formula	symmetry	case	observed	theory	computed band gap Eg [eV]
zinc blende aluminum monophosphide (110) surface	-	d_slab = 5.8 Å	bulk AlP (F-43m): band gap = 2.45 eV (300 K)	DFT-HSE06	1.09
Mg₅AlIn	#12	-	-	DFT-PBE	0.00
HgZnTe₂ (112̄0) surface	#160	d_slab = 6.7 Å	-	DFT-HSE06	1.83
NbW₃Se₈	#25	-	-	GFN1-xTB (tight binding)	0.00
wurtzite gallium monophosphide (101̄0) surface	#186	d_slab = 13.3 Å	GaP (P63mc): band gap = 2.19 eV (nanostructure, film, 10 K, photoluminescence excitation)	HSE06@PBE	2.02
Ti2WGe6	C222	-	-	DFT-r2SCAN	0.00
PbSnSSe (112̄0) surface	#160	d_slab = 6.3 Å	-	HSE06@PBE	0.63
caesium hexafluorogermanate (Cs₂GeF₆)	#164	-	-	r2SCAN+D3(BJ)	7.07
MoSeTe	P63mc	-	-	DFT (LDA)	0.62
NaTh	Cmmm	-	-	DFT-PBEsol	0.00
monoclinic sodium nickel dioxide (100) surface	-	d_slab = 5.0 Å	-	DFT-r2SCAN	0.32
bcc indium metal (111) surface	-	d_slab = 6.6 Å	bulk In (I4/mmm): band gap = 0 eV (a metal, no gap)	WC	0.00
InGaO₃ (0001) surface	#148	d_slab = 4.8 Å	bulk InGaO3 (β-Ga2O3 type, C2/m): band gap = 3.3 eV (approximate)	DFT-PBE	1.25
Sn₂Ge₂SeS₇	-	nanosheet	-	DFT-PBEsol	0.80
TlI	Cmcm	sheet, 1 layer	bulk TlI (Cmcm): band gap = 2.79 eV	DFT (LDA)	2.67
LaAc3	-	(111) film, about 9 Å thick, with Ag for the outermost Ac	-	DFT-PBEsol	0.00
BaMg₂Pb₂	#129	-	-	vdW-DF-C09	0.00
CaSnF₂I₂	#99	-	-	DFT (LDA)	1.91
cubic caesium hexafluoroaluminate (110) surface	-	d_slab = 13.0 Å	-	PBE0@PBE	7.67
InTe	C2/m	(010) surface, 8.9 Å film	bulk InTe (I4/mcm): band gap = 0.22 eV (polycrystal, optical absorption)	DFT-HSE06	1.05
WZ indium monoarsenide (112̄0) surface	-	d_slab = 8.6 Å	InAs (wurtzite, P63mc): band gap = 0.44 eV (nanostructure, 300 K, polarized photocurrent spectroscopy)	DFT-PBEsol	1.08
GeSi₃	#12	-	-	DFT-r2SCAN	0.68
NbWTe₃Se	-	nanosheet	-	DFT-PBE	0.00
HfMo₂Si₆ (001) surface	#21	d_slab = 13.0 Å	-	optB88-vdW	0.00
ilmenite-type zinc tin trioxide (0001) surface	#148	d_slab = 9.5 Å	bulk ZnSnO3 (R-3): optical gap = 3.7 eV (at an unstated temperature, by optical absorption)	PBE0@PBE	4.41
Sn₂S₃Se	#6	nanosheet, 1L	-	PBE+D3(BJ)	1.08
alpha-quartz germanium(IV) oxide (0001) surface	#154	d_slab = 7.6 Å	bulk GeO2 (hexagonal, quartz type, P3121): band gap = 6.6 eV	DFT-r2SCAN	3.35
chalcopyrite AgGaS2	I-42d	-	band gap = 2.64 eV (chalcopyrite)	PW91	0.89
cubic tin(IV) oxide	#205	-	SnO2 (P42/mnm): band gap = 3.7 eV (n-type)	HSE03	2.27
KYC₄ (010) surface	#12	d_slab = 9.7 Å	-	HSEsol	3.55
erlichmanite (osmium(IV) sulfide)	-	-	optical gap = 2.0 eV (300 K, direct)	DFT-r2SCAN	0.22
InScN₂ (112̄0) surface	#156	d_slab = 7.1 Å	-	DFT-HSE06	2.35